Simulation summary

Formula  Symmetry  Theory  Remark  Result  expt.
Ge2P2Te5  P-3m1  r²SCAN+rVV10  without LO-TO splitting  highest-frequency Γ mode without LO–TO splitting 272 cm-1  -
IrGe2  Pnnm, no. 58  HSE12s  without LO-TO splitting  highest-frequency Γ mode without LO–TO splitting 282 cm-1  -
Ba2ReH7  Cm  PBEsol  -  calculated Eg (direct) 1.576 eV  -
Ti4MoV3C4  R3m, no. 160  PBEsol  -  formation energy per atom -0.52 eV atom⁻¹  -
Bi4As2Se3  P-3m1, no. 164  r2SCAN  doubtful: it includes the strain energy of another functional's geometry  formation energy per atom -0.21 eV atom⁻¹  -
Li5Ni  P-62m, no. 189  PBEsol  -  elastic stiffness constant C33 55.12 GPa; elastic stiffness constant C44 9.73 GPa; Hill-averaged Poisson ratio 0.344; polycrystalline longitudinal elastic wave velocity vl 4.686 km/s; shear sound speed (polycrystalline) 2.287 km/s; Debye temperature from elastic wave velocities 309.6 K  -
YTi3  Cmcm, no. 63  r²SCAN+SOC  -  formation energy per atom 0.23 eV atom⁻¹  -
SnSi3CGe3  Pmm2  r2SCAN  without LO-TO splitting  highest-frequency Γ mode without LO–TO splitting 715 cm-1  -
Cu2SiS3  Cmc21, no. 36  LDA  -  calculated E_gap 1.23 eV  Cu2SiS3 (Cc): band gap 2.56 eV (powder)
MgIr2ZnGa2  P-3m1  HSE06  without LO-TO splitting  highest-frequency Γ mode without LO–TO splitting 318 cm-1  -
Ga5As4Sb  R3m, no. 160  vdW-DF3-opt2  doubtful: it includes the strain energy of another functional's geometry  formation energy per atom -0.27 eV atom⁻¹  -
CaPd3Au2  P6/mmm, no. 191  HSE06  -  calculated E_gap 0.00 eV  -